First-principles data

At the DFT-PBEsol level, a two-dimensional crystal of BiSb3Se6 shows a theoretical Eg^dir of 0.884 eV.
At the HSEsol level, orthorhombic CdZnSSe in Pmm2, #25 shows a theoretical Eg^dir of 1.795 eV. Experimentally, Cd0.5Zn0.5S0.5Se0.5 (wurtzite, P63mc) has a band gap of 2.45 eV (film, 300 K, optical transmission).
At the DFT (LDA) level, β-quartz SiO2 shows a theoretical Eg^dir of 5.793 eV. As measured, SiO2 (P42/mnm) has an optical gap of 8.75 eV (single crystal, 290 K, optical absorption threshold).
At the DFT (LDA) level, monoclinic AlCl3 in C2/m, #12 (+1% uniaxial strain along [010], other dimensions held) shows a theoretical Eg^dir of 4.961 eV.
According to hybrid DFT (HSE06), rhombohedral HfZrO4 in R-3m, #166 has a theoretical Eg^dir of 5.269 eV.
At the HSE06@PBE level, a two-dimensional crystal of MoSSe (+3% biaxial strain in its plane) shows a theoretical Eg^dir of 1.687 eV.
According to GW (G₀W₀@PBE), rock-salt SrSe has a theoretical Eg^dir of 4.171 eV. In the lab, it shows a smallest direct gap of 4.47 eV (NaCl type, single crystal, 2 K, direct gap at X point).
At the HSE06@PBE level, monoclinic InGaSTe in Pm, #6 (+2.4% biaxial strain in the (001) plane) shows a theoretical Eg^dir of 1.405 eV.